compound  symmetry  system  theory  remark  result  expt.
WMoAl2N4  P3m1  (11-20) surface, 6.0 Å film  r2SCAN+SOC  doubtful: it includes the strain energy of another functional's geometry  surface energy 1.68 J/m²  -
MgZrPdAg  F-43m, #216  -  PET-MAD-S 1.6 (machine-learned potential)  -  lowest optical phonon at the zone centre (negative if imaginary) 81.23 cm⁻¹  -
CaPtAl  -  (10-10) film, about 12 Å thick (on the ordered crystal's own axes)  LDA  doubtful  density of states within about 0.2 eV of the Fermi level 0.456 states/eV per atom  -
Fe$_2$Pt$_2$Ni$_5$  C2/m, #12  (001) face, 18.7 Å slab  r²SCAN  -  magnetic moment 1.18 μB per atom  -
LiAg$_3$Cu$_2$P$_2$S$_8$  C2, #5  -  r²SCAN  -  energy of mixing from Ag2CuPS4 and Li2CuPS4 in the Aem2 structure -3.690 meV/atom  -
η-UO$_3$  -  (100) face, 5.2 Å slab  HISS  -  computed smallest direct gap 5.057 eV  bulk UO3 (P21): band gap = 2.17 eV (experimental value quoted from Idriss)
cubic BaFeO3  Pm-3m  -  PBEsol+DMFT  -  largest lasting moment of a d shell in the paramagnet 3.807 μB; largest instantaneous moment of a d shell 3.964 μB  -
Mn$_2$CoAl$_2$B$_2$  Cmmm, #65  (100) face, 5.7 Å slab  HSE06  -  density of states within about 0.2 eV of the Fermi level 0.246 states/eV per atom; spin polarisation near the Fermi level 19.30 %; largest spin moment on one atom 3.420 μB  -
La$_3$AuAl$_3$Si$_2$  P-62m, #189  (10-10) face, 12.5 Å slab  HSE06  doubtful: it includes the strain energy of another functional's geometry  surface energy 0.94 J/m²  -
Ni$_2$AgIn$_2$  P3m1, #156  (11-20) face, 8.6 Å slab  HSE06  -  work function 4.28 eV  -
Cu$_2$SnTe$_3$  Cm, #8  Te-site S (STe) (next to 3 Cu and 1 Sn), 1/15 substitution  HSE06  -  substitution energy -0.20 eV  -
TiVSi$_4$  C2/m, #12  neutral Si vacancy (Vac$_\text{Si}$) (next to 4 Si, 1 Ti and 3 V), 36 atoms per supercell, pure elements as reference  r²SCAN  -  formation energy 0.03 eV  -